Calculated properties

| compound | space group | system | functional | remark | atomic volume [Å³ per atom] | experimental value |
|---|---|---|---|---|---|---|
| tetragonal LaCoPtSi2 | P4/nmm | spin-unpolarized | PBEsol | - | 16.8 | - |
| Sr2CaCoS6 | P21/c | no spin | r2SCAN | - | 21.9 | - |
| trigonal MnNiCl6 | P-31m | - | r²SCAN+rVV10 | - | 22.4 | - |
| orthorhombic NaNbF3 | Imma | - | PBEsol | doubtful: the cells may be in different spin or electronic states, so their differences needn't come from the stated change | 12.3 | - |
| trigonal Cd5PbS3Se3 | P3m1 | - | PBEsol | - | 28.0 | - |
| rhombohedral Pb4SnS2Se3 | R-3m | - | PBEsol | - | 26.9 | - |
| Sr2MnO3 | C2/c | - | rigid-ion Morse (force field) | not the ground state | 16.0 | - |
| monoclinic Pb3Cd3SeTe5 | Cm | - | MACE-MPA-0 (machine-learned potential) | - | 33.7 | - |
| PtAg2Sn4 | C2/m | - | PET-OMat-S (machine-learned potential) | - | 23.2 | - |
| hexagonal Nb2Mo3N5 | P-6m2 | - | vdW-DF3-opt1 | - | 10.3 | - |
| orthorhombic Mn4Co2PdNi | Amm2 | - | PBEsol | doubtful: the cells may differ in a second way, such as a distortion that only some of them made, so their differences needn't come from the stated change | 12.3 | - |
| monoclinic Ag2CdGeS3Te | Cm | - | HSE06 | - | 25.2 | - |
| monoclinic Ta6CoC3S6 | C2/m | - | MACE-MPA-0 (machine-learned potential) | - | 14.7 | - |
| antiperovskite Ca3SnO | - | -0.75% biaxial strain parallel to (110) | r2SCAN | - | 22.2 | unstrained Ca3SnO (Pm-3m): volume = 22.59 Å³/atom (diffraction) |
| tetragonal Ti8Co7Ir | I4/mmm | P = 4 GPa | MACE-MPA-0 (machine-learned potential) | - | 13.2 | - |
| orthorhombic BiAsTe | Pnma | - | PET-OMAD-S (machine-learned potential) | - | 28.3 | - |